PBEsol predicts that rock-salt KBr (Fm-3m) has a maximum phonon frequency at Γ (simulation cell) of 121.7 cm⁻¹. PET-OMat-S (machine-learned potential) gives PbBiK (Imma, no. 74) a Debye temperature derived from elastic moduli of 84.67 K. PBEsol gives a neutral lithium interstitial in Li (Im-3m, no. 229) (54 atoms per supercell) a D(E) averaged from about 0.4 eV below to about 0.4 eV above E_F of 0.476 states/eV per atom. LDA predicts that a neutral vacancy on the yttrium sublattice in YAgCs2F6 (Fm-3m, no. 225) (40 atoms per supercell) (remark: doubtful: the moment doesn't fit the electron count, so bands are partly filled on this k-mesh) has a net μ_spin per cell of 2.729 μ_B and a largest local magnetic moment (spin contribution) of 0.458 μ_B. PBE predicts that the (11-20) surface of AlGaMgO4 (R3m) (7.9 Å film) has an E_vac − E_VBM of 5.8 eV. PBEsol predicts that a neutral vacancy on the indium sublattice (next to 1 N) in In4NP2As (R3m, no. 160) (32 atoms per supercell) (remark: doubtful) has a net μ_spin per cell of 0.973 μ_B. AM05 predicts that SnZnSb2 (I-42d, no. 122) has a theoretical band-gap energy of 0.0 eV. In experiments on SnZnSb2 (I-42d), the band gap is 0.4 eV. PBEsol gives neutral antisite aluminum on the nickel sublattice in Al2NiCo (Pmma, no. 51) (32 atoms per supercell) (remark: doubtful: the result may have an error that comes from the set-up or the analysis) an average outward displacement of the defect's nearest neighbors of 0.029 angstrom. LDA predicts that a sheet of 1T-HfS2 (P-3m1) (2 layers) has an E_vac − E_VBM of 6.3 eV. MS2 gives a neutral Se vacancy (site 3 of 5) in Cd6Se5Te (P1) (24-atom cell, from the pure elements) (remark: doubtful: it includes the strain energy of another functional's geometry) a formation enthalpy of 2.8 eV. rSCAN predicts that a sheet of GeH has an electron affinity (EA) of 3.6 eV. LDA predicts that the (10-10) surface of MgYTl (P-62m) (19.6 Å film) has a D(E) averaged from about 0.2 eV below to about 0.2 eV above E_F of 0.498 states/eV per atom.